DFT results

| formula | space group | system | theory | theoretical bandgap energy [eV] | experimental value |
|---|---|---|---|---|---|
| TaMoSTe3 | P3m1 | - | LDA+SOC | 0.0 | - |
| tetragonal Ta2W2Mo | I4mm, #107 | +2% biaxial strain in the (001) plane | GGA-PBE | 0.0 | - |
| spinel cadmium indium oxide | - | - | GGA-PBE | 0.9 | - |
| orthorhombic CdSbSnBr | Pmmn, #59 | +1.5% uniaxial strain along [010] | GGA-PBEsol | 0.0 | - |
| orthorhombic bismuth tungsten oxide | Cmce, #64 | +2% uniaxial strain along [001] | GGA-PBE | 0.7 | - |
| monoclinic In2GaAl3N6 | Cm, #8 | - | HSE06@PBE | 2.8 | - |
| monoclinic BiSb3Se4Te2 | Pm, #6 | - | GW (G₀W₀@PBEsol) | 0.4 | - |
| orthorhombic ordered Sn0.5Ge0.5Se | Pmn21, #31 | -2.25% biaxial strain in the (010) plane, other dimensions held | r²SCAN | 0.2 | - |
| spinel trisilicon tetranitride | - | -0.5% biaxial strain in the (001) plane | HSE06@PBE | 4.7 | unstrained Si3N4 (γ, spinel, Fd-3m): band gap 5.05 eV (direct) |
| rhombohedral CSi13 | R3, #146 | - | HSE03 | 1.1 | - |
| orthorhombic ordered Ga0.5Al0.5N | Pmn21, #31 | - | HSE | 4.2 | - |
| antifluorite dimagnesium germanide | - | - | HSE | 0.5 | band gap 0.57 eV (CaF2 type, indirect, optical) |
| CuAu-I In0.5Al0.5As | - | - | GW (G₀W₀@PBE) | 1.4 | - |
| MgZnO2 | Pmn21 | +1% biaxial strain in the (001) plane, other dimensions held | HSE06@PBE | 3.5 | Mg0.5Zn0.5O (alloy): band gap 4.5 eV (film, metastable solid solution) |
| rhombohedral SnSi11 | R3, #146 | +4.5% biaxial strain in the (0001) plane, other dimensions held | RPBE | 0.3 | - |
| rhombohedral magnesium germanium nitride | R-3m, #166 | +2% biaxial strain in the (0001) plane, other dimensions held | r²SCAN | 2.7 | MgGeN2 (Pna21): band gap 4.28 eV (film, optical transmittance) |